ScTiCu2 (P4/mmm), ε_biax = -2.4% in the (001) plane / LDA / magnetic moment 0.1 Bohr magnetons per atom
Ba2MnCdO4 (P4/mmm), ε_biax = -2.4% in the (001) plane / PBEsol / magnetic moment 0.0 Bohr magnetons per atom
B20 manganese silicide (P2_13), ε_biax = -1.5% in the (001) plane / r²SCAN / magnetic moment 0.9 Bohr magnetons per atom [expt.: unstrained MnSi (cubic B20, P213): saturation moment per atom 0.2 μB (single crystal, SQUID magnetometry)]
NiCo2CuAl2 (P-4m2) / AM05 / magnetic moment 0.2 Bohr magnetons per atom